According to RPBE, AlAs (+0.8% equibiaxial strain in (110)) has a V/N of 24.7 Å3/atom. Measurements on unstrained AlAs (F-43m) find a volume of 22.67 Å³/atom (diffraction). At the rev-vdW-DF2 level, trigonal Ge2SnC3 (P3m1) shows a density of electronic states g(E) within roughly 0.2 eV on either side of the Fermi level of 0.192 states/eV per atom. At the PBE level, orthorhombic TaRuRhCo (Pmmm) shows a V/N of 13.9 Å3/atom. According to HSE06@PBE, a sheet of In3Se2S has an electron affinity (EA) of 4.36 eV.